First-principles data

Within a calculation of Ce³⁺'s light (r2SCAN+U ΔSCF and a learned potential's force constants), BaMgPF (P4/nmm, No. 129) is found to have a bandwidth of each component of the Ce³⁺ emission doublet at 300 K of 191 meV. the potassium strontium bromide K₂Sr₃Br₈ (C2/m, No. 12) was studied in a calculation of Ce³⁺'s light (r2SCAN+U ΔSCF and a learned potential's force constants), where its bandwidth of each component of the Ce³⁺ emission doublet at 300 K equals 134 meV. Gd₃NCl₆ (P1̄, No. 2) was studied in a calculation of Ce³⁺'s light (PBEsol ΔSCF and a learned potential's force constants), where its bandwidth of each component of the Ce³⁺ emission doublet at 300 K equals 268 meV. the barium scandium oxide Ba₃Sc₄O₉ (R3̄m, No. 166) (site: Ba2) was studied in a calculation of Ce³⁺'s light (r2SCAN+U ΔSCF and a learned potential's force constants), where its bandwidth of each component of the Ce³⁺ emission doublet at 300 K equals 325 meV.